compound  symmetry  theory  atomic volume [Å^3/atom]  measured
YbGeI4  No. 12  r2SCAN+rVV10  37.4  -
Y4MgSe5  No. 87  r2SCAN  23.3  -
AgSnF6  No. 2  r2SCAN  14.5  volume = 14.73 Å³/atom (diffraction)
Os3Al2Si3  No. 2  r2SCAN  14.2  -
Yb2Cu(SO4)2(TeO3)2  No. 2  r2SCAN  14.1  volume = 13.93 Å³/atom (100 K, diffraction)
Ag2CrCl6  P-1  r2SCAN+U+rVV10  22.8  -
BaCdAsI  R-3m  r2SCAN+rVV10  35.0  -
Fe2Ni6Pt  C2/m  r2SCAN  11.4  -
NbNiRhIr  Pmmm  r2SCAN  13.9  -
BaPtZn2Ga  No. 44  r2SCAN  21.5  -
Zn11InGa  No. 12  r2SCAN  16.2  -
Ta4NiSi  No. 124  r2SCAN  15.8  -
Rb2Na4Be2O5  No. 136  r2SCAN  14.0  -
Sm2Co5B2  No. 63  r2SCAN  12.6  -
Sr4CaFe5O15  No. 83  r2SCAN+U  11.3  -
Ba8In2Sn  No. 71  r2SCAN  44.4  -